Q: What does PBEsol give for the neutral point defect Ga_P (next to 1 Ga and 3 In) in In2GaP3 (space group P3m1, no. 156) (24-atom cell)?
A: The mean outward shift of the defect site's first shell of neighbours is 0.065 Å and the largest shift of a host atom is 0.132 Å.

Task: estimate the PBE result for the neutral point defect C_i in SnSi5C6 (space group Cm, no. 8) (24-atom cell).
Answer: largest shift of a host atom 0.522 Å

Task: estimate the TPSS result for Hf8Al3Ge (space group P422, no. 89) (remark: doubtful: it includes the strain energy of another functional's geometry).
Answer: energy of mixing from Hf2Ge and Hf2Al in the I4/mcm structure -9.092 meV/atom

Q: What does MACE-MPA-0 (machine-learned potential) give for the neutral point defect Va_O (next to 1 Ge and 2 Ti) in GeTiO4 (space group Cmmm, no. 65) (24-atom cell, from the pure elements)?
A: The formation energy is 4.47 eV.

Task: estimate the PBE+D3(BJ) result for a sheet of WMoSSe3 (space group Cm) (1 layer) (remark: doubtful).
Answer: electron affinity 3.61 eV

Task: estimate the HSE06@PBE result for the (010) surface of Sn2Ge3S2Te3 (space group Cm) (6.2 Å film).
Answer: theoretical band gap 0.59 eV

Q: What does PBE give for CaZn2AsP (space group P3m1)?
A: The volume is 20.4 Å³/atom.

Task: estimate the SevenNet-0 (machine-learned potential) result for Mg3Hg2S2Te3 (space group Cm, no. 8).
Answer: shear modulus (Hill average) 12.50 GPa, Young's modulus (Hill average) 33.83 GPa and highest zone-centre vibration of the computed cell 321.1 cm⁻¹

Task: estimate the SevenNet-l3i5 (machine-learned potential) result for ordered AuAl1.25Ga0.75 (space group P-43m, no. 215).
Answer: shear modulus (Hill average) 12.18 GPa, Young's modulus (Hill average) 34.91 GPa, highest zone-centre vibration of the computed cell 221.0 cm⁻¹, energy of mixing from AuGa2 and AuAl2 in the Fm-3m structure 0.978 meV/atom, Poisson's ratio (Hill average) 0.433 and longitudinal speed of sound in a polycrystal 3.543 km/s

Q: What does r2SCAN give for a (0001) film of Ru (about 13 Å thick, with Pd for the outermost Ru)?
A: The work function is 4.98 eV.

Task: estimate the PBE result for Re2C (space group P63/mmc).
Answer: theoretical band gap 0.00 eV

Q: What does PBE give for a monoclinic GaAlO3(100) slab (11.7 Å film)?
A: The electron affinity is 3.67 eV.

Q: What does LDA give for a Rb3Bi(0001) slab (space group P6_3/mmc, no. 194) (11.6 Å film) (remark: doubtful)?
A: The work function is 2.43 eV.

Task: estimate the PBE result for the point defect F_O in MgO (space group I4/mmm, no. 139) (under -1.2% of biaxial strain in the (001) plane, 1 in 16).
Answer: theoretical widest gap near the Fermi level 4.104 eV and theoretical gap between filled and empty levels 0.000 eV
When undoped MgO (rocksalt, Fm-3m) is measured, the band gap is 7.77 eV (300 K).

Q: What does revPBE give for a two-dimensional crystal of ordered CrI2.5Cl0.5 (remark: doubtful)?
A: The ionization energy is 5.92 eV.

Q: What does PBEsol give for the point defect Se_As in Sr2AsF (space group P4/mmm, no. 123) (under -3% of biaxial strain in the (001) plane (on the ordered crystal's own axes), 1 in 8)?
A: The lattice constant a is 4.848 Å, the lattice constant c is 4.098 Å, the mean distance from the doped site to its 8 nearest neighbours is 3.233 Å and the change in volume per atom is -0.155 %.

Task: estimate the r2SCAN result for the (111) surface of Mo (space group Im-3m) (6.3 Å film).
Answer: work function 3.91 eV
Experimentally, it has a work function of 4.4 eV (single crystal, (111) face, thermionic emission).

Q: What does r2SCAN give for vacancy-ordered double perovskite Rb2HfCl6 (space group Fm-3m)?
A: The formation energy is -2.30 eV/atom.

Q: What does r2SCAN give for Pb2RuTaO6 (space group P4/mmm)?
A: The density of states within about 0.4 eV of the Fermi level is 0.211 states/eV per atom, the spin polarisation near the Fermi level is -71.24 % and the largest spin moment on one atom is 0.603 μB.

Task: estimate the PBEsol result for AgAl3 (space group Cmmm, no. 65).
Answer: lattice constant a 5.642 Å, lattice constant b 8.004 Å and lattice constant c 2.885 Å

Q: What does PBE+D3(BJ) give for Bi2Sb2Se3Te3 (space group Pm, no. 6)?
A: The mean distance from Sb to its 6 nearest neighbours is 2.987 Å.

Task: estimate the r2SCAN+D3(BJ) result for a GaAl2AsSb2(100) slab (space group Imm2, no. 44) (8.5 Å film).
Answer: theoretical smallest direct gap 1.281 eV

Q: What does PBE give for an alpha-Ga2O3(10-11) slab (8.3 Å film)?
A: The theoretical smallest direct gap is 2.040 eV.
Measurements on bulk Ga2O3 (α (corundum), R-3c) find a smallest direct gap of 5.3 eV.

Q: What does PBE give for the (110) surface of B2 FeRh (space group Pm-3m) (4.3 Å film)?
A: The work function is 4.70 eV.